Computed values

- LiCdAlF6 (P-6c2): r²SCAN+rVV10 V/N 11.2 Å³ per atom
- Hf₂ZrCN₂ (P6₃/mmc): r²SCAN V/N 12.1 Å³ per atom
- CdZnHf₄N₃ (cadmium zinc hafnium nitride) (P6₃mc): r²SCAN V/N 14.4 Å³ per atom
- LiSr₂MgZnGaN₄ (P2₁): HSEsol V/N 13.1 Å³ per atom
- HfZr₃TiTcSe₁₂ (P1): r²SCAN+rVV10 V/N 24.4 Å³ per atom
- Ru5ZnAl7 (I4mm): GGA-PBEsol V/N 13.5 Å³ per atom
- Rb₃₁BaAcTi₇O₃₂ (P1): r²SCANh V/N 21.9 Å³ per atom
- ordered MgTe₀.₂₅S₀.₇₅ (Pmn2₁): r²SCAN V/N 25.1 Å³ per atom
- BiMgTaO₆ (bismuth magnesium tantalum oxide) (P-42₁m): r²SCAN V/N 12.1 Å³ per atom
- Ag₂Co₂O₇ (silver cobalt oxide) (Fd-3m): r²SCAN V/N 10.1 Å³ per atom
- ordered Sr₀.₇₅Ca₀.₂₅O₂ (I4/mcm): r²SCAN V/N 13.7 Å³ per atom
- SrPbAlTaO₆ (F-43m): r²SCAN V/N 11.9 Å³ per atom
- Ni2H (Pbcn): r²SCAN V/N 7.7 Å³ per atom
- Nb4MoO13 (Pm): r²SCAN V/N 14.1 Å³ per atom
- ZrTaS (zirconium tantalum sulfide) (P4/nmm): r²SCAN V/N 18.4 Å³ per atom
- Si₃₁C₃₃ (P-43m): HSE V/N 10.1 Å³ per atom
- GeS (Cmcm): r²SCAN+rVV10 V/N 23.9 Å³ per atom; vs experiment: GeS (Pnma): volume 20.48 Å³/atom (diffraction)
- NaCd₂ScHf₂S₈ (P222₁): r²SCAN+rVV10 V/N 22.6 Å³ per atom
- CrVO₃ (chromium vanadium oxide) (R3c): HSE V/N 9.8 Å³ per atom
- LiBaAl₃N₄ (lithium barium aluminum nitride) (Cm): r²SCAN+rVV10 V/N 11.9 Å³ per atom
- orthorhombic Cu₃Ge: HSE V/N 12.8 Å³ per atom
- Ca₂ErTaO₆ (calcium erbium tantalum oxide) (Pc): HSE V/N 13.0 Å³ per atom
- ZrAlSi (zirconium aluminum silicide) (Cmcm): r²SCAN V/N 17.8 Å³ per atom
- KBa₂Si (potassium barium silicide) (Cmcm): r²SCAN+rVV10 V/N 52.1 Å³ per atom
- Zr4Hg2C3 (P-3m1): r²SCAN V/N 16.3 Å³ per atom
- Y-Co-Al compound Y₇Co₆Al₅ (C2/m): r²SCAN V/N 19.1 Å³ per atom
- Ba₇Ca₈SnO₁₆ (barium calcium tin oxide) (Pmn2₁): r²SCAN0 V/N 17.3 Å³ per atom
- Na2Pt(OH)6 (P-3): r²SCAN+rVV10 V/N 8.7 Å³ per atom; vs experiment: volume 9.33 Å³/atom (diffraction)
- SrY₂PO₂N₃ (Fmm2): r²SCAN V/N 12.5 Å³ per atom
- SbTe₂ (P-3m1): r²SCAN+D4 V/N 32.1 Å³ per atom
- PtSi₂ (platinum silicide) (Pa-3): r²SCAN V/N 16.9 Å³ per atom
- FeCo3Pt2 (P2/c): r²SCAN V/N 12.7 Å³ per atom